DFT results

ordered Sn₀.₅Ge₀.₅Te [#166], under biaxial strain of +2% in the (11-20) plane, other dimensions fixed
functional: MACE-MPA-0 (machine-learned potential)
E_strain: 7.248 meV per atom
mean in-plane stress (negative in compression): 1.876 GPa

Mg₄TiSiO₈ [#216]
functional: LDA
remark: doubtful: it includes the strain energy of another functional's geometry
ΔH_f: -3.2 eV/atom

AlCu [P4/mmm]
functional: PBE
volume: 14 Å³ per atom
observed: AlCu (C2/m): volume = 14.03 Å³/atom (diffraction)

hcp Re, biaxially strained by +1.5% in the (0001) plane
functional: PET-OMAD-S (machine-learned potential)
lowest q = 0 optical phonon frequency ν_opt (minus sign if imaginary): 112.8 cm⁻¹

Sr-Hf-Mn-Ga compound SrHfMn₂Ga₁₀ [#47]
functional: MACE-MPA-0 (machine-learned potential)
volume: 18 Å³ per atom

cesium lead chloride CsPbCl₃ [#140]
functional: PBE+D3
energy per atom referenced to the Pm-3m structure: -1.88 meV per atom

lead aluminum tin oxide PbAl₂SnO₆ [#155]
functional: PBE
ΔH_f: -2.0 eV/atom

Li-In-Pt-Sn compound LiInPtSn [#216]
functional: PET-MAD-S 1.6 (machine-learned potential)
volume: 18 Å³ per atom

alpha-quartz SiO₂ [#154], 16 GPa
functional: optB88-vdW
electron effective mass m*: 0.47 m_e
observed: SiO2 (amorphous): electron mass = 0.5 m_e (film, tunnelling effective mass, thermally grown thin oxide, Fowler-Nordheim tunnelling)

Tl₂Ga₂Se₃Te [#156]
functional: LDA
remark: doubtful: it includes the strain energy of another functional's geometry
ΔH_f: -0.3 eV/atom

rubidium osmium carbide RbOs₂C₆ [#227]
functional: r²SCAN+rVV10
volume: 19 Å³ per atom

Mg₂Mn₂SSeTe₂ [#99]
functional: rev-vdW-DF2
remark: not the ground state
volume: 22 Å³ per atom

aluminum nitride AlN [#194], starting from the NiAs-type structure
functional: PET-OMAD-S+D3(BJ) (machine-learned potential)
volume: 8 Å³ per atom
observed: AlN (P63mc): volume = 10.43 Å³/atom (diffraction)

niobium tungsten molybdenum carbide NbW₄MoC₆ [#187]
functional: PET-MAD-S 1.6 (machine-learned potential)
remark: without LO-TO splitting
highest-frequency Γ mode without LO–TO splitting: 787 cm⁻¹

NaScF4 [P-6], -1% biaxial strain in the (11-20) plane
functional: LDA
calculated E_gap: 5.9 eV

ordered Hf₀.₄Zr₀.₆C [#166], under uniaxial strain of -1.5% in the [1-100] direction
functional: PBEsol
mean transverse strain ε_trans: 0.328 %